| Crystal | Symmetry | Theory | Remark | Calculated energy gap [eV] | experiment |
|---|---|---|---|---|---|
| sodium dithionate | C2/m, No. 12 | GGA-PBE | - | 4.7 | - |
| Rb5Sc3Mo2Se10 | C2/m, No. 12 | r2SCAN+rVV10 | - | 1.2 | - |
| LiCeNi4As4 | Cmmm, No. 65 | r2SCAN meta-GGA | - | 0.0 | - |
| Mn3CN | C2/m, No. 12 | r2SCAN meta-GGA | - | 0.0 | - |
| Na2Ta4W5H11 | P2/m, No. 10 | r2SCAN meta-GGA | - | 0.0 | - |
| Fe2Co4GaSi | I41/amd | r2SCAN meta-GGA | - | 0.0 | - |
| Sr2VMoO6 | Fm-3m | HSE06 hybrid DFT | - | 1.4 | - |
| lithium magnesium nitride | P4/nmm, No. 129 | HSE06 hybrid DFT | - | 3.5 | LiMgN (alloy, Fm-3m): band gap 3.2 eV (photoacoustic spectroscopy) |
| Ag2ZnIn2S5 | Cm, No. 8 | r2SCAN meta-GGA | - | 0.6 | - |
| LiBaPO4 | P63 | an optimally tuned hybrid with spin-orbit coupling | - | 8.3 | - |
| Ag2WTe4 | I-42m, No. 121 | HSE06 hybrid DFT | - | 1.0 | - |
| AgBaHoTe3 | Cmcm, No. 63 | GGA-PBE | 4f levels left out | 0.8 | - |
| Cu4SiAs2P6 | C2/c | HSE06 hybrid DFT | - | 1.7 | - |
| CdPbPo2 | P3m1 | HSE06 with spin-orbit coupling | - | 0.1 | - |
| Ba5Po3F4 | P4/mmm, No. 123 | HSE06 hybrid DFT | - | 1.9 | - |
| TiNi2B2C | I4/mmm, No. 139 | r2SCAN meta-GGA | - | 0.0 | - |
| SrMn2O4 | Ama2 | r2SCAN+U | - | 1.5 | - |
| PbSc2Se4 | Cmcm, No. 63 | HSE06 hybrid DFT | - | 1.4 | - |
| RbBiSi2O6 | C2, No. 5 | HSE06 hybrid DFT | - | 5.5 | - |
| Na2PtHgBi2 | I-42d, No. 122 | HSE06 hybrid DFT | - | 0.0 | - |
| HfIrSb | Pnma, No. 62 | HSE06 hybrid DFT | - | 0.0 | - |
| CuBeGeO4 | Pccm, No. 49 | r2SCAN meta-GGA | - | 1.6 | - |
| RbCu2VO5 | P4mm | r2SCAN meta-GGA | - | 0.5 | - |
| TlTaO4 | I4_1md, No. 109 | r2SCAN+rVV10 | - | 2.5 | - |